Ba1 O3 Zr1 (I4/mcm, #140) by SevenNet-l3i5+D3(BJ) (machine-learned potential) -> volume 15.1 Å³ per atom [lab value: Ba1 O3 Zr1 (Pm-3m): volume = 14.73 Å³/atom (diffraction)]
α-Si<sub>3</sub>N<sub>4</sub>, nitrogen-site oxygen (O<sub>N</sub>) (site 3 of 4), 1 in 16 by SevenNet-0 (machine-learned potential) -> substitution energy -1.13 eV
Ag1 Al5 (C2/m, #12), (100) surface, 14.0 Å film by WC -> density of states within about 0.2 eV of the Fermi level 0.388 states/eV per atom
LiH (Fm-3m), neutral Li vacancy, 54-atom cell, Li-rich by LDA -> defect formation energy 3.23 eV
ordered Sn<sub>0.2</sub>Si<sub>0.3</sub>Ge<sub>0.5</sub>C (C2, #5) by r2SCAN -> energy of formation 0.25 eV per atom
Co1 Sc1 Te1 (F-43m, #216), (110) surface, 10.7 Å film by PBE -> electron affinity 3.39 eV
rutile GeO<sub>2</sub> (P4<sub>2</sub>/mnm, #136), (100) surface, 4.4 Å film by PBE (remark: doubtful: it includes the strain energy of another functional's geometry) -> surface energy 0.71 J/m²
Co2 Mo1 Si2 V1 (P-4m2, #115), neutral vanadium-on-molybdenum antisite, 24-atom cell, from the pure elements by PBE -> defect formation energy -1.08 eV